{"compound": "half-Heusler ZrNiSn", "space_group": "F-43m, No. 216", "system": "+2% (001) biaxial strain, out-of-plane dimension fixed", "method": "GW (G0W0@PBE)", "theoretical E_g^dir [eV]": 1.586, "observed": "unstrained ZrNiSn (half-Heusler, F-43m): smallest direct gap = 1.0 eV (single crystal, optical reflectivity with Kramers-Kronig analysis)"}